Calculated properties

Formula & Symmetry & Case & lab value & Theory & Volume [Å³ per atom] \\
\hline
Al5GaN5As & Cm & - & - & r2SCAN+SOC & 12.1 \\
PbNa2Se2 & P-3m1 & - & - & PET-OMAD-S (machine-learned potential) & 26.9 \\
Ga5PAs2Sb2 & Imm2 & - & - & GGA-PBEsol & 24.4 \\
hexagonal CoS & - & - & volume = 12.66 Å³/atom (diffraction) & HSE03 & 12.3 \\
Pt3Ir5 & P4/mmm & - & - & MACE-MPA-0 (machine-learned potential) & 14.8 \\
rock salt ZnO & Fm-3m & -0.75% [001] uniaxial strain & unstrained ZnO (P63mc): volume = 11.90 Å³/atom (293 K, diffraction) & GGA-PBEsol & 9.7 \\
Ru2Ni & P-62m & - & - & r2SCAN+rVV10 & 12.5 \\
InZnNb4Hf4 & Cmmm & - & - & optB86b-vdW & 19.4 \\